Calculated properties

## Ga4TeSeS2, isolated sheet
DFT-PBEsol results
remark: doubtful
ionisation energy: 5.6 eV

## La2Zr2O7 pyrochlore, uniaxial strain ∥ [001]: +1.5%
hybrid DFT (HSE06) results
calculated lowest direct band-gap energy E_dir: 5.558 eV

## YTlBr4 in Cmmm, uniaxial strain ∥ [001]: +2.25%
DFT-PBEsol results
atomic volume: 38 Å3/atom

## ZrGeO4 in P21
DFT (r2SCAN) results
atomic volume: 11 Å3/atom
observed: ZrGeO4 (I41/a): volume 10.41 Å³/atom (diffraction)

## Hf5NbCN5 in P3m1
DFT (LDA) results
remark: doubtful: it includes the strain energy of another functional's geometry
E_form: -2.1 eV/atom

## α-quartz SiO2 in P3221, (0001) in-plane biaxial strain of -3%, no out-of-plane cell relaxation
non-SCC DFTB (tight binding) results
strain energy Es: 5.671 meV atom⁻¹
⟨σ∥⟩ (tension positive): -2.642 GPa

## Rb2AgBiCl6 in P4/mmm, at 2 GPa
PET-MAD-S 1.6 (machine-learned potential) results
atomic volume: 30 Å3/atom

## ordered Ga0.6Al0.4Sb in C2
DFT-PBEsol results
hole conductivity effective mass (directional harmonic mean): 0.082 m₀

## NaMn2F7 in Cmmm
DFT (r2SCAN) results
magnetic moment: 0.0 μB/atom

## ordered Zr0.5Ti0.5Cu in Pmma
EAM (force field) results
remark: doubtful: it relaxed to a cell whose proportions differ from the given one's by over 8%; without LO-TO splitting
highest phonon wavenumber at q = 0 (without LO–TO splitting): 273 cm⁻¹

## MgScGaSnN4 in Pm, biaxial ε∥ = +1.2%, (100) plane
DFT-PBEsol results
atomic volume: 13 Å3/atom

## Cr6C5 in C2/m
WC results
atomic volume: 9 Å3/atom

## Co3NiSi8 in C2/m
DFT-PBE results
minimum distance from Si to its nearest neighbors: 2.305 angstrom
longest center-to-vertex distance in the Si coordination polyhedron: 2.356 angstrom

## In7P6As in R3m
PET-OMat-S (machine-learned potential) results
remark: without LO-TO splitting
highest phonon wavenumber at q = 0 (without LO–TO splitting): 314 cm⁻¹

## Ge4SnSiN8 in R3m
PW91 results
hole conductivity effective mass (directional harmonic mean): 0.725 m₀

## MnNiCo2 in P4mm
PET-OMat-S (machine-learned potential) results
atomic volume: 11 Å3/atom

## NbTiSiGe in Pmmm, on the lattice of ZrTiSiGe
DFT-PBE results
electronic DOS in a window of about ±0.2 eV centered on the Fermi energy: 0.681 states/eV per atom
average Fermi velocity: 4.244 10⁵ m/s

## MnFe2Ni in C2/m, biaxial ε∥ = +2%, (001) plane
MEAM (force field) results
strain energy Es: 5.014 meV atom⁻¹
⟨σ∥⟩ (tension positive): 3.174 GPa

## ordered Si0.5Sn0.5 in P-3m1
GFN1-xTB (tight binding) results
GH: 16.50 GPa
Hill Young's modulus EH: 45.06 GPa
elastic constant C11: 74.69 GPa
elastic constant C12: 39.36 GPa
elastic constant C13: 41.25 GPa
elastic constant C33: 120.0 GPa

## GeSi2N4 in Pm
DFT-PBEsol results
atomic volume: 11 Å3/atom

## Pb2TiNbO6 in P4/mmm
DFT-PBE results
atomic volume: 13 Å3/atom

## CsGe3P3 in Pmc21
HSE06@PBE results
calculated Eg: 1.3 eV

## PdAuSn8 in C222, biaxial ε∥ = -1.6%, (010) plane
DFT-PBEsol results
calculated Eg: 0.0 eV

## alpha-Sr2VO4 in I4/mmm
WC results
magnetic moment: 0.1 μB/atom

## rh-In2O3
r²SCAN+D4 results
remark: doubtful: it includes the strain energy of another functional's geometry
E − E(Ia-3): 18.18 meV atom⁻¹

## galena (PbS) in Fm-3m, -0.75% biaxial strain in the (001) plane
optB86b-vdW results
min. optical phonon freq. at Γ (imag. as negative): 70.15 cm⁻¹

## SbBN2 in P3m1
rev-vdW-DF2 results
atomic volume: 13 Å3/atom

## NiCu in P-6m2
PBE+SOC results
remark: doubtful
electronic DOS in a window of about ±0.2 eV centered on the Fermi energy: 0.827 states/eV per atom
largest on-site spin moment: 0.000 Bohr magnetons

## MoCo2Al in Fm-3m
MACE-MPA-0 (machine-learned potential) results
atomic volume: 12 Å3/atom

## ZrSiC2 in R3m
DFT (r2SCAN) results
atomic volume: 13 Å3/atom

## ZnAl2Se4, sheet
revPBE results
min. optical phonon freq. at Γ (imag. as negative): 30.55 cm⁻¹

## LiAsCr4O8 in Imm2
PW91 results
E_form: -2.0 eV/atom